Simulation summary

According to DFT-HSE06, PdFeOTe (No. 129) (ε_[110] = -0.5%, uniaxial) (remark: doubtful: it relaxed to a cell whose proportions differ from the given one's by over 8%) has a net spin moment of 1.1 μB/atom.
In experiments on MnRh2Sn (L2_1, Fm-3m), the saturation moment per atom is 0.775 μB. At the DFT (LDA) level, MnRh2Sn (No. 139) shows a net spin moment of 0.0 μB/atom.
According to DFT (LDA), Pt8NiAg (No. 10) has a net spin moment of 0.1 μB/atom.
According to SCAN+rVV10, anti-ThCr2Si2-type Gd2BiO2 has a net spin moment of 2.8 μB/atom.
At the DFT-r2SCAN level, Fe7Ni (No. 166) shows a net spin moment of 2.5 μB/atom.
According to DFT-HSE06, BaIrPdO6 (No. 149) has a net spin moment of 0.3 μB/atom.
At the DFT (LDA) level, kesterite Cu2MnGeS4 shows a net spin moment of 0.0 μB/atom.
At the DFT-r2SCAN level, La2CrMoO8 (No. 5) (ε_[001] = +1%, uniaxial) shows a net spin moment of 0.2 μB/atom.
At the DFT-PBEsol level, BaIr (No. 166) (6 GPa) (remark: doubtful) shows a net spin moment of 0.0 μB/atom.
When unstrained CrCl3 (rhombohedral low-temperature phase, R-3) is measured, the saturation moment per atom is 0.75 μB (in a saturating field, 2 K, magnetization). According to LDA+U+SOC, CrCl3 (R-3c) (on the lattice of MoCl3) has a net spin moment of 0.0 μB/atom.
At the MS-B86bl level, CsCl-type cobalt monosilicide (No. 221) shows a net spin moment of 0.5 μB/atom.
According to DFT-HSE06, BaVNiAs2 (No. 119) (lattice parameters set to BaVNiP2 values) has a net spin moment of 0.2 μB/atom.
According to DFT-HSE06, Co2AgAl2 (No. 12) has a net spin moment of 0.7 μB/atom.
According to DFT (LDA), Co2MnNiB2 (No. 42) has a net spin moment of 0.8 μB/atom.
According to r²SCAN+SOC, WFe2ScN (No. 123) has a net spin moment of 0.0 μB/atom.
According to DFT-HSE06, gadolinium oxyfluoride (GdOF) (No. 166) has a net spin moment of 2.3 μB/atom.
At the DFT-HSE06 level, MnAl (Pm-3m) (+1% biaxial strain in the (111) plane) shows a net spin moment of 1.8 μB/atom.
According to r²SCAN+SOC, MnPd2Pb (Fm-3m) (+1.2% biaxial strain in the (001) plane) has a net spin moment of 1.1 μB/atom.
At the DFT (LDA) level, MnSbO2I (No. 11) (remark: not the ground state) shows a net spin moment of 1.0 μB/atom.
At the DFT-r2SCAN level, Cu2NiSiO4 (No. 10) (ε_[001] = +1.6%, uniaxial) shows a net spin moment of 0.2 μB/atom.
At the optPBE-vdW level, CrFePt2Pd2Cu2 (C222) (remark: not the ground state) shows a net spin moment of 0.8 μB/atom.
At the optB86b-vdW+SOC level, VAuGa (No. 189) (lattice parameters set to VIrGa values) shows a net spin moment of 0.4 μB/atom.
At the DFT-PBEsol level, thortveitite-type cobalt pyroarsenate (5 GPa) shows a net spin moment of 0.5 μB/atom.
At the DFT-PBEsol level, FeNiP (No. 189) (shear strain of +3.6% between the [11-20] and [0001] directions) shows a net spin moment of 0.4 μB/atom.
At the DFT-r2SCAN level, ScMnNiPt (F-43m) (on the lattice of ScMnRhPt) shows a net spin moment of 1.2 μB/atom.
According to DFT-PBEsol, Cu2CoGeSe4 (No. 121) (lattice parameters set to Cu2CoSnSe4 values) has a net spin moment of 0.0 μB/atom.
According to DFT-HSE06, Ba2MnTeO6 (No. 225) (remark: not the ground state) has a net spin moment of 0.5 μB/atom.
At the DFT-r2SCAN level, VFeCoSn (F-43m) (remark: doubtful) shows a net spin moment of 0.5 μB/atom.
According to LDA (VWN), MnIr2 (Cmmm) (+2.4% uniaxial strain along [010]) has a net spin moment of 0.8 μB/atom.
According to DFT-PBEsol, Heusler Co2MnSb (Fm-3m) (at 6 GPa) has a net spin moment of 1.4 μB/atom.
According to DFT-r2SCAN, alpha-Sr2VO4 (biaxial ε_∥ = +0.8%, (100) plane) has a net spin moment of 0.1 μB/atom.
According to WC, ZrVN2 (No. 51) (lattice parameters set to ZrTiN2 values) has a net spin moment of 0.2 μB/atom.